Nb4CrSi3 in I4/mcm; DFT-PBEsol; cell volume per atom 15 Å^3/atom
KGdPdO3 in C2/m; DFT-PBEsol; cell volume per atom 15 Å^3/atom; vs observed: volume 15.04 Å³/atom (294 K, diffraction)
In6AlGa3P4As6 in Pm; MACE-MPA-0 (machine-learned potential); cell volume per atom 26 Å^3/atom
Zr2Ta3Ge4 in P21/c; MACE-MPA-0 (machine-learned potential); cell volume per atom 18 Å^3/atom
GaAl2B2N5 in Imm2; r2SCAN+SOC; cell volume per atom 9 Å^3/atom
HgCd2 in I4/mmm; DFT (r2SCAN); cell volume per atom 23 Å^3/atom
LuSbI6 in C2; r2SCAN+D4; cell volume per atom 43 Å^3/atom
B19′ PdTi; EAM (force field) (remark: doubtful); cell volume per atom 17 Å^3/atom; vs observed: PdTi (Pm-3m): volume 16.08 Å³/atom (diffraction)